Simulation summary

At the DFT-PBE level, Ga3P2As (Imm2) shows a hole effective mass (harmonic mean over directions) of 0.149 m_e.

At the DFT-PBEsol level, cubic potassium trifluoromanganate shows an incompressibility of 70 GPa. In the lab, it shows a bulk modulus of 64.89 GPa (cubic perovskite, 298 K, adiabatic, from single-crystal elastic constants, ultrasonic pulse).

According to DFT-PBE, ordered Ba$_{0.75}$Sr$_{0.25}$O (Pm$\bar{3}$m, cubic) (applied [110]–[001] shear of +1.5%) has a mean nearest-neighbour distance of 2.752 Å, a smallest first-neighbour distance of oxygen of 2.752 Å and a maximum distance from O to its first-shell neighbors of 2.752 Å.

According to PBE+D3(BJ), La$_{3}$In$_{4}$Ge (I4/mcm, tetragonal) (+0.75% (110) biaxial strain) has an average DOS within approximately ±0.4 eV of the Fermi level of 0.575 states/eV per atom.

According to MACE-MPA-0+D3(BJ) (machine-learned potential), cubic barium metatitanate (Pm$\bar{3}$m, cubic) (-2% (111) biaxial strain) has a volume per atom of 12.5 Å³ per atom. Measurements on unstrained BaTiO3 (Pm-3m) find a volume of 12.87 Å³/atom (diffraction).

At the PET-OMat-S (machine-learned potential) level, Pb$_{2}$ZrSnO$_{6}$ (P4mm, tetragonal) shows a volume per atom of 14.6 Å³ per atom.

At the PET-OMat-S (machine-learned potential) level, copper iron tin selenide (I$\bar{4}$2m, tetragonal) (remark: not the ground state) shows a volume per atom of 23.5 Å³ per atom.

According to rev-vdW-DF2, Ge$_{2}$InSb$_{3}$Se$_{8}$ (C222, orthorhombic) (remark: doubtful: it includes the strain energy of another functional's geometry) has an E$_{f}$ of -0.19 eV per atom.

According to DFT-PBE, Ta$_{3}$VO$_{10}$ (Amm2, orthorhombic) has an E$_{f}$ of -2.68 eV per atom.

At the DFT-PBEsol level, CdZnAsI (R3m, rhombohedral) ((0001) biaxial strain, ε$_{∥}$ = -3%, ε$_{⊥}$ = 0) shows a mean nearest-neighbour distance of 2.488 Å, a smallest first-neighbour distance of iodine of 2.808 Å and a maximum distance from I to its first-shell neighbors of 2.808 Å.

At the TPSS level, TiTa$_{5}$Ru$_{6}$ (P2/m, monoclinic) (at a pressure of 3 GPa) shows an average DOS within approximately ±0.4 eV of the Fermi level of 0.599 states/eV per atom.

According to DFT-r2SCAN, Ni3TeO6 (R3) (-3% biaxial strain in the (0001) plane) has an ε$_{⊥}$ (normal to the (0001) plane) of 2.835 %.